Computed values

DFT-PBE predicts that wurtzite CdS (space group No. 186) (-0.8% biaxial strain in the (0001) plane) has a lattice parameter a of 4.167 Å, a c-axis lattice parameter of 6.883 Å, a D_calc of 4.636 g/cm^3, an average nearest-neighbor distance of 2.559 Å, a shortest center-to-vertex distance in the Cd coordination polyhedron of 2.559 Å and a longest Cd–neighbour distance in the first coordination sphere of 2.569 Å. As measured, unstrained CdS (P63mc) has a = 4.139, c = 6.719 Å (X-ray diffraction) and a density of 4.82 g/cm³ (300 K).

DFT-PBEsol gives In2Ga2AlAs5 (space group No. 8) a volume of 24.8 Å3/atom.

DFT (LDA) predicts that BiSbSe3 (space group R3m) has a bulk elastic modulus of 47 GPa.

MACE-MPA-0 (machine-learned potential) gives CuZnCr4O8 (space group No. 119) (remark: doubtful; without LO-TO splitting) a highest-frequency Γ mode without LO–TO splitting of 602 cm⁻¹.

DFT (r2SCAN) gives MnFe2Ni9 (space group No. 164) a magnetic moment per atom of 1.34 μ_B/atom.

DFT (r2SCAN) gives LuYZrTa (space group No. 25) (at 8 GPa) a volume of 22.5 Å3/atom.

DFT-PBE gives Mg4ZnO5 (space group I4/mmm) a calculated band-gap energy of 2.59 eV.

DFT-PBEsol predicts that Sr3Hf2ZrO9 (space group No. 123) (+3% biaxial strain in the (001) plane, other dimensions held) has a ΔE vs. the undeformed cell of 30.12 meV per atom and a mean biaxial stress (tension positive) of 11.02 GPa.

DFT-PBEsol gives Mg2GeSiN4 (space group I-4) (at 10 GPa) a static k value of 8.6.

SCAN gives A15 V3Ga (space group Pm-3n) a DOS within ~0.2 eV of E_F of 1.209 states/eV per atom, a spin polarization near the Fermi level of -30.59 % and a maximum atom-resolved spin moment of 0.462 μ_B.

DFT-PBE gives TiSi4C5 (space group No. 119) a volume of 11.0 Å3/atom.

PET-MAD-S 1.6 (machine-learned potential) gives TaV3Si3Ge (space group No. 6) (remark: doubtful: it relaxed to a cell whose proportions differ from the given one's by over 8%) a lowest ω_opt(Γ) (< 0 if imaginary) of 136.5 cm⁻¹.